Computed values

crystal & space group & functional & remark & mean atomic volume [Å³ per atom] & experiment \\
\hline
Cs₂NbCl₄Br₂ & I4/mmm & PET-OMat-S (machine-learned potential) & - & 35.4 & - \\
NpS & Fm3̄m & DFT (PBEsol) & - & 19.9 & - \\
Ta₂Nb₂Ru₅Co & Cm & DFT (PBEsol) & - & 14.8 & - \\
MoPtNi₆ & Fmmm & DFT (PBEsol) & - & 11.6 & - \\
SnP2O6F2 & P-3 & SevenNet-l3i5+D3(BJ) (machine-learned potential) & - & 13.8 & - \\
LuNi₄Cd & F4̄3m & DFT (r2SCAN) & - & 13.8 & - \\
AuIn2 & I4/mcm & SG4 & - & 21.5 & AuIn2 (Fm-3m): volume = 22.91 Å³/atom (diffraction) \\
Ti₈In & I4/mmm & DFT (PBEsol) & - & 17.1 & - \\
CsMgBi & P4/nmm & DFT (r2SCAN) & - & 38.6 & - \\
CaZnO2 & Pnma & DFT (r2SCAN) & - & 12.0 & - \\
Al₅N₃As₂ & C2 & DFT (r2SCAN) & - & 14.3 & - \\
BaCaCo2O5 & P4/mmm & DFT (PBEsol) & doubtful & 11.6 & - \\
ErTl & Pm3̄m & SevenNet-0 (machine-learned potential) & - & 26.9 & volume = 25.64 Å³/atom (diffraction) \\
Ti₄TaRu₃Cu₂ & R3m & PET-OMAD-S (machine-learned potential) & - & 14.4 & - \\
rutile-type PdF₂ & - & SevenNet-l3i5 (machine-learned potential) & doubtful: it relaxed to a cell whose proportions differ from the given one's by over 8% & 14.2 & volume = 13.64 Å³/atom (diffraction) \\
V3Ru5 & Pbam & r²SCAN+SOC & - & 13.5 & - \\